formula	symmetry	system	measured	theory	remark	result
rhombohedral Pb4S3Se	#166	-	-	HSE06	-	theoretical bandgap 1.0 eV
brookite TiO2	Pbca	(010) surface, 4.6 Å film	bulk TiO2 (brookite, Pbca): band gap = 3.2 eV (direct)	LDA	-	theoretical E_g^dir 3.421 eV
rhombohedral Al5As4P	#160	(11-20) surface, 6.0 Å film	-	PBE	-	ionization potential (IP) 5.4 eV
orthorhombic ClGaTe	#58	-	-	PBE+D3(BJ)	doubtful	m_e* 0.27 mₑ
EuGe2-type CaSi2	P-3m1	(11-20) surface, 15.5 Å film	-	PBE+D4	-	work function 4.1 eV
In2GaAlN4	I-4	neutral Al-on-Ga antisite, 32-atom cell	-	LDA	-	theoretical largest energy gap near the Fermi level 0.948 eV; theoretical E_gap (HOMO-LUMO) 0.948 eV
tetragonal O2Sn	#87	(100) surface, 10.8 Å film	-	rigid-ion Morse (force field)	-	specific surface energy 1.3 J/m²
Cd4Se3Te	P3m1	In substituting for Cd (site 2 of 4), 1 in 16	-	BLYP+D3(BJ)	doubtful: it includes the strain energy of another functional's geometry	ΔE_sub 0.6 eV
WMoS4	Pmma	-	WMoS4 (alloy, P63/mmc): band gap = 1.4 eV (photoluminescence at ambient conditions)	HSE06@PBE	-	theoretical bandgap 1.3 eV
rhombohedral BiGaMg4	#166	substitutional lead impurity at the bismuth site, 14.3% Pb	-	PBEsol	-	near-Fermi-level density of states (DOS, window half-width ≈ 0.4 eV) 0.189 states/eV per atom
WMoS3Te	Pmn21	sheet, 1 layer	-	vdW-DF2	doubtful	EA 4.6 eV
wolframite InO4Ta	-	(001) surface, 10.4 Å film	-	PBE	-	theoretical bandgap 2.6 eV